Computed values

formula; space group; system; functional; remark; result; experiment
Cr2S2Se; -; two-dimensional crystal; GGA-PBEsol; doubtful; total magnetic moment per atom 1.20 μ_B/atom; -
SnSSe; P3m1, trigonal; at the lattice parameters of GeSSe; PBE+D3(BJ); -; "second-order elastic constant C33 83.73 GPa; second-order elastic constant C44 17.23 GPa; Poisson's ratio (Voigt–Reuss–Hill average) 0.302"; -
WO3; Cmcm, orthorhombic; -1% uniaxial deformation along [100]; GGA-PBE; doubtful; orientationally averaged effective hole mass (harmonic average) 1.637 m₀; -
LiAsF6; R-3, rhombohedral; -; PBE0@PBE; -; theoretical minimum direct band gap 8.365 eV; -
BaAu4Bi2; R-3m, rhombohedral; (0001) biaxial strain, ε_∥ = +2%, ε_⊥ = 0; GGA-PBE; -; "mean nearest-neighbour (NN) spacing 3.030 angstrom; shortest Bi–neighbor distance in the first coordination shell 2.911 angstrom; largest Bi–ligand distance in the first coordination shell 3.008 angstrom"; -
rock-salt RbI; -; -; LDA; -; volume 44.8 Å³/atom; volume = 49.21 Å³/atom (diffraction)
ordered Si0.5Sn0.5; I-4m2, tetragonal; -; r²SCAN; doubtful: the gap is so narrow that the bands may be crossed or inverted; theoretical minimum direct band gap 0.069 eV; -
Be; P63/mmc, hexagonal; (0001) biaxial strain, ε_∥ = +1.6%, ε_⊥ = 0; PET-OMAD-S (machine-learned potential); -; minimum optical phonon frequency ω_min at the Γ point (imaginary modes negative) 461.8 cm-1; -
PdV2O6; R3; -; PBE+U; -; E_f -1.74 eV/atom; -
HfZrSe4; -; sheet, +1% uniaxial strain along a shortest lattice vector; LDA; -; minimum optical phonon frequency ω_min at the Γ point (imaginary modes negative) 50.53 cm-1; -
Al3N2P; P3m1, trigonal; -; MACE-MPA-0 (machine-learned potential); -; minimum optical phonon frequency ω_min at the Γ point (imaginary modes negative) 122.8 cm-1; -
SrZrAs2; R-3m, rhombohedral; -; PET-MAD-S 1.6 (machine-learned potential); -; B_0 69 GPa; -
ordered MnS0.5Se0.5; P-6m2, hexagonal; P = 4 GPa; GGA-PBEsol; -; "density of states within about 0.2 eV of the Fermi energy 0.691 states/eV per atom; average Fermi velocity 3.130 10⁵ m/s; spin polarization around the Fermi energy -23.91 %; maximum local spin moment 2.019 Bohr magnetons"; -
NbBGe2; R3m, rhombohedral; -; PET-OMat-S (machine-learned potential); -; E_f 0.19 eV/atom; -
Ge2Si; P3m1, trigonal; -; PET-OMat-S (machine-learned potential); -; "Hill-averaged shear modulus G_H 49.42 GPa; Young's modulus E in the Hill approximation 118.9 GPa; second-order elastic constant C11 140.5 GPa; second-order elastic constant C12 34.91 GPa; second-order elastic constant C13 25.46 GPa; second-order elastic constant C33 147.9 GPa"; -
AgCoF4; P213; -; PBE+U; -; volume 15.8 Å³/atom; -
MgTe; P6422, hexagonal; -; GGA-PBEsol; without LO-TO splitting; top zone-centre optical mode 295 cm-1; -
HgS; P63mc, hexagonal; -; GGA-PBEsol; -; volume 25.5 Å³/atom; HgS (F-43m): volume = 25.05 Å³/atom (diffraction)
rutile (TiO2); -; -1.5% uniaxial deformation along [001]; GFN1-xTB (tight binding); -; "energy relative to the unstrained structure 1.734 meV/atom; uniaxial stress (tension positive) -4.072 GPa"; -
Pb2FeSi2O7; P-421m, tetragonal; -; PBE+U; -; maximum local spin moment 3.730 Bohr magnetons; -
La2Si3O9; P63/m, hexagonal; -; LDA; -; E_f -3.46 eV/atom; -
P; -; sheet; GGA-PBEsol; -; "unit cell dimension a 3.284 angstrom; cell parameter along the b axis 4.430 angstrom; mean nearest-neighbour (NN) spacing 2.214 angstrom; vertical distance between the top and bottom atoms 2.116 angstrom"; -
LaAgOS; I-4m2, tetragonal; -; SevenNet-0 (machine-learned potential); -; E_f -1.56 eV/atom; -
Ba2YTaF12; C222; +2% uniaxial strain along [010], other dimensions held; GGA-PBEsol; doubtful: the differences between the cells may be largely numerical noise or rounding; electron effective mass m* 6.91 m₀; -
AlIn2GaAs4; P-42m, tetragonal; -; GGA-PBEsol; doubtful: the gap is so narrow that the bands may be inverted; orientationally averaged effective hole mass (harmonic average) 0.051 m₀; -
Ba2TiSnO6; Amm2, orthorhombic; +2% uniaxial deformation along [001]; r²SCAN; -; "largest Ba–ligand distance in the first coordination shell 3.068 angstrom; average lateral strain -0.337 %"; -
Cd4SSe2Te; P3m1, trigonal; biaxial ε_∥ = +1%, (0001) plane; HSE; -; theoretical band gap 0.68 eV; -
BaCo4P12; Im-3, cubic; -; GGA-PBE; -; total magnetic moment per atom 0.00 μ_B/atom; -
ZrWC; P3m1, trigonal; biaxial ε_∥ = -0.75%, (11-20) plane; CHGNet 0.3.0 (machine-learned potential); -; "energy relative to the unstrained structure 1.204 meV/atom; half-trace of the in-plane stress tensor (compression negative) -1.811 GPa"; -
K4NaAgCl6; Cmmm, orthorhombic; +3.38% [010]/[001] shear strain; revPBE+D3(BJ); doubtful; orientationally averaged effective hole mass (harmonic average) 1.942 m₀; -
Ta7WCN5; Amm2, orthorhombic; -; r²SCAN; -; density of states within about 0.4 eV of the Fermi energy 0.344 states/eV per atom; -
BiGaH6; Fm-3m, cubic; -; PET-OMAD-S (machine-learned potential); -; E_f 0.32 eV/atom; -